Calculated properties

Formula, Space group, Theory, Calculated minimum direct band gap [eV], observed
Ga3AlO6, R3, GW (G₀W₀@PBE), 5.054, "Al0.5Ga1.5O3 (alloy, monoclinic beta, C2/m): band gap = 5.15 eV (film, XPS energy loss onset)"